Formula & Symmetry & System & Method & Result & expt. \\
\hline
CuAl2-type Zr2Rh & - & Au incorporated on the Rh sublattice, 1 out of 8 & PBEsol & substitution energy E_sub 0.38 eV & - \\
hexagonal Ta5Si3 & - & neutral Ta-site vacancy (8-fold site), in the tantalum-rich limit, using a cell of 32 atoms & MACE-MPA-0 (machine-learned potential) & ΔE_f 1.55 eV & - \\
ordered Ge2.5Si0.5C(11-20) & P3m1, trigonal & slab thickness = 5.4 Å & r2SCAN+D3(BJ) & WF 4.88 eV & - \\
AlTaO4 & Cmc2_1, orthorhombic & - & r2SCAN+rVV10 & V/N 11.7 Å^3/atom & AlTaO4 (C2/m): volume 11.73 Å³/atom (diffraction) \\
Zr3Ta3Al2C4 & P-3m1, trigonal & neutral Zr-site vacancy (6-fold site), 36-atom host supercell & r²SCAN & electronic DOS in a window of about ±0.4 eV centered on the Fermi energy 0.319 states/eV per atom & - \\
ScAlAs2 & R-3m & (11-20) surface, 3.8 Å film & PBE & average nearest-neighbour interatomic distance 2.494 Å; slab thickness d between the centres of the outermost atoms 2.399 Å; minimum interatomic distance 2.451 Å & - \\
Y4InCu3 & Im-3m, cubic & - & TPSS & electronic DOS in a window of about ±0.4 eV centered on the Fermi energy 0.884 states/eV per atom & - \\
ordered Cd0.5Mg0.5Al1.5Ga0.5O4 & R3m, rhombohedral & - & PBEsol & V/N 10.2 Å^3/atom & - \\